DFT results

r2SCAN predicts that Sm2O3 [#164] has a cell volume per atom of 14.7 Å3/atom. Experimentally, Sm2O3 (C2/m) has a volume of 14.97 Å³/atom (diffraction).
r²SCAN+rVV10 predicts that TlBiO2(NO3)2 [#13] has a cell volume per atom of 11.9 Å3/atom.
r²SCAN+rVV10 gives NaTh4Co4 [Pmmn] a cell volume per atom of 21.9 Å3/atom.
r2SCAN gives LaCoGe3 [#107] a cell volume per atom of 18.6 Å3/atom. Experimentally, LaCoGe3 (I4mm) has a volume of 18.67 Å³/atom (diffraction).
r2SCAN predicts that Rh2SnSi [Pmmn] has a cell volume per atom of 16.4 Å3/atom.
HSE06 predicts that Li2LaGaS4 [#121] has a cell volume per atom of 19.9 Å3/atom.
r²SCAN+rVV10 gives Tl5OBr3 [#140] a cell volume per atom of 31.2 Å3/atom.
PBE gives PtPb [P63/mmc] a cell volume per atom of 23.1 Å3/atom. In the lab, it shows a volume of 21.49 Å³/atom (diffraction).
r2SCAN predicts that Ni2TlP2 [I4/mmm] has a cell volume per atom of 18.3 Å3/atom.
r2SCAN predicts that MgPtAu [#62] has a cell volume per atom of 16.2 Å3/atom.
r2SCAN gives UAl2Si2 [#164] a cell volume per atom of 20.1 Å3/atom.
r2SCAN gives ZrPdAu [#62] a cell volume per atom of 17.9 Å3/atom.